First-principles data

- ordered PbZr₀.₅Ti₀.₅O₃ (No. 99): r2SCAN with the gap of HSE06, with independent particles film's extinction coefficient k at 532 nm 0.00, film's refractive index n at 532 nm 2.48
- CaNi₂Cu₃ (No. 65): r2SCAN meta-GGA mean ε2 of the transitions between bands from 800 to 2500 nm 36.4, mean absorption of a small sphere in water from 700 to 1350 nm 4.3 μm² per μm³, mean absorption of a small sphere in water from 400 to 700 nm 17.3 μm² per μm³
- LiSiB (No. 186): r2SCAN meta-GGA energy of formation -0.11 eV/atom
- Cu₂ZnSnTe₃Se (No. 8): r2SCAN+rVV10 free path beyond which half of the heat is carried at 300 K by the Boltzmann equation in r2SCAN 136.3 nm, share of the heat-carrying phonons' scattering that is by four-phonon collisions in r2SCAN with dispersion forces at 300 K 15 %
- SrCu₂GeS₄ (No. 154): Boltzmann equation in r2SCAN share of the lattice thermal conductivity that is tunnelling between modes at 300 K by the Boltzmann equation in r2SCAN 12.00 %, ratio of the best direction's lattice thermal conductivity to the worst's at 300 K by the Boltzmann equation in r2SCAN 1.07, lattice thermal conductivity in its worst direction at 300 K by the Boltzmann equation in r2SCAN 1.66 W/(m K), mean width of the phonons, as a share of their frequency, at 300 K by the Boltzmann equation in r2SCAN 4.30 %, mean lattice thermal conductivity in r2SCAN at 300 K 1.73 W/(m K)
- HfTi₂N₃ (No. 71): Eliashberg theory (on r2SCAN's linear response, with PBEsol's spin-orbit correction) coherence length without defects 46 nm, product of λ and the phonons' mean square energy in r2SCAN, with any correction for spin-orbit coupling 1054 meV², logarithmic mean energy of the phonons that couple in r2SCAN, with any correction for spin-orbit coupling 26.6 meV
- TiOF (P4/mmm): r2SCAN+DMFT at 600 K with no U on the anions weight of the conductivity under 0.5 eV by DMFT, as a share of the bands' 75 %, daylight transmittance of a metal's 10 nm film by DMFT 90 %, solar absorptance of a flat surface by DMFT 41.5 %, absorption coefficient at 5000 nm by DMFT 43.9 per μm, reflectance at 5000 nm by DMFT 96 %, paramagnet's gap in DMFT's optics 0.0 eV
- 2H-InSe (No. 194): HSE06+D3 energy of formation -0.59 eV/atom; vs lab value: InSe (R3m): formation enthalpy = -118 kJ/mol, or -0.6114 eV/atom (powder, 298 K, standard enthalpy from Barin's thermochemical tables)
- In₄Se₃ (No. 58): HSEsol computed band gap 0.64 eV; vs lab value: band gap = 0.65 eV
- La₂Te (No. 139): Ziman's formula (on r2SCAN's electron-phonon coupling, with PBEsol's spin-orbit correction) rise of the phonon-limited resistivity with temperature at 300 K 0.342 % per K
- Y2Pd2In (P4/mbm): r2SCAN meta-GGA spin polarisation of the current, negative for the minority spin 0.00 %, lowest plasma frequency of any direction 3.15 eV, highest plasma frequency of any direction 4.30 eV, resistivity times mean free path 19.5 10⁻¹⁶ Ω m², resistivity times mean free path, along the best axis 14.8 10⁻¹⁶ Ω m², resistivity times mean free path, along the worst axis 23.1 10⁻¹⁶ Ω m²
- TaZn₂Al (No. 123), (110) surface: r2SCAN meta-GGA work function 4.27 eV
- Ba₂TeBr₂ (No. 164): r2SCAN+rVV10 density 4.70 g/cm³, energy above competing phases 32 meV/atom, cohesive energy 4.33 eV/atom
- LiMgAlH₆ (No. 150): r2SCAN+rVV10 bulk modulus 48 GPa
- cubic perovskite BaTiO₃: Meep, on r2SCAN with the gap of HSE06 wire-grid extinction ratio at 248 nm 29.0 dB, wire-grid transmittance at 248 nm 43 %
- Nb₆GeC₃ (No. 11): r2SCAN meta-GGA ratio of the second-greatest to the greatest of the three principal plasma energies 0.88, share of sunlight that a flat surface absorbs 42 %, transmittance of daylight through a film 10 nm thick 20 %, plasmonic quality −ε1/ε2 at 633 nm 0.00, reflectance at 633 nm 55 %, contrast of the reflectance between polarisations at 633 nm 3 points
- ScNiIrSi3 (I4/mmm): r2SCAN meta-GGA volume 15.0 Å³/atom
- KLiSO4 (Pna21), compare: mixture: RPBE volume in RPBE 15.93 Å³ per atom, formation energy in RPBE -1.759 eV per atom; vs lab value: KLiSO4 (P63): volume = 14.12 Å³/atom (diffraction)
- Pd2TiIn (Fm-3m), (211) surface: r2SCAN meta-GGA surface energy 1.59 J/m2
- Ni3Sb4O6F6 (I-43m): HSE06 hybrid DFT highest vibration at Γ, without the longitudinal shift, in HSE06 733 cm⁻¹, strength of the strongest infrared line in HSE06 3591 km/mol per formula unit, strength per volume of all the infrared lines in HSE06 32.95 km/mol per Å³, share of the strongest infrared line in the strength of all, in HSE06 41 %, frequency of the strongest infrared line in HSE06 733 cm⁻¹
- Zr₃GaC (No. 63): r2SCAN meta-GGA spin polarisation of the current, negative for the minority spin 0.00 %, lowest plasma frequency of any direction 2.49 eV, highest plasma frequency of any direction 5.39 eV, resistivity times mean free path 14.6 10⁻¹⁶ Ω m², resistivity times mean free path, along the best axis 7.9 10⁻¹⁶ Ω m², resistivity times mean free path, along the worst axis 29.3 10⁻¹⁶ Ω m²
- Pr₃Co₁₃B₂ (No. 191), (11-20) surface: r2SCAN meta-GGA surface energy 1.78 J/m2
- ScVO3 (Ibca), temperature: 300: r2SCAN+U share of the heat-carrying phonons' scattering that is by four-phonon collisions at 300 K by the Boltzmann equation in r2SCAN+U 2.2 %, free path beyond which half of the heat is carried at 300 K by the Boltzmann equation in r2SCAN+U 86.4 nm
- rock-salt SnSb (Fm-3m): r2SCAN meta-GGA volume 28.9 Å³/atom; vs lab value: volume = 28.79 Å³/atom (diffraction)
- ZnBeO2 (Pna21): Boltzmann equation in r2SCAN share of the lattice thermal conductivity that is tunnelling between modes at 300 K by the Boltzmann equation in r2SCAN 1.57 %, ratio of the best direction's lattice thermal conductivity to the worst's at 300 K by the Boltzmann equation in r2SCAN 1.17, lattice thermal conductivity in its worst direction at 300 K by the Boltzmann equation in r2SCAN 21.36 W/(m K), mean width of the phonons, as a share of their frequency, at 300 K by the Boltzmann equation in r2SCAN 0.89 %, mean lattice thermal conductivity at 300 K by the Boltzmann equation in r2SCAN 23.41 W/(m K), mean lattice thermal conductivity in r2SCAN at 300 K in grains of 20 nm 4.73 W/(m K)
- ordered In₀.₁₂₅Al₀.₈₇₅N (No. 8): r2SCANh electronic permittivity 4.35, lowest optical vibration at Γ 149 cm⁻¹, highest vibration at Γ, with the longitudinal shift 895 cm⁻¹
- ordered ZnSe₀.₇₅S₀.₂₅ (No. 121), temperature: 300: Boltzmann equation in r2SCAN+rVV10 mean lattice thermal conductivity at 300 K by the Boltzmann equation in r2SCAN 17.51 W/(m K), lattice thermal conductivity in its worst direction at 300 K by the Boltzmann equation in r2SCAN 17.08 W/(m K), ratio of the best direction's lattice thermal conductivity to the worst's at 300 K by the Boltzmann equation in r2SCAN 1.07, mean width of the phonons, as a share of their frequency, in r2SCAN with dispersion forces at 300 K 1.2 %
- Bi₁₇W₃O₃₃ (No. 1): r2SCAN+U with the gap of HSE06, with independent particles film's extinction coefficient k at 365 nm 0.32, film's refractive index n at 365 nm 3.05
- Rb₂AlH₂F₃ (No. 65), (021) surface: r2SCAN meta-GGA surface energy 0.30 J/m2
- LaCoGe (No. 129): r2SCAN meta-GGA net moment 0.00 μB/atom
- Nd₂O₂(CO₃) (No. 63): HSE06 hybrid DFT volume 13.6 Å³/atom
- PdTe₅ (No. 164): r2SCAN, for the best-conducting or the mean polarisation (remark: above a zero of ε1 at 0.52 eV that is too damped to count) energy of the lowest plasmon for the best-conducting or the mean polarisation 17.52 eV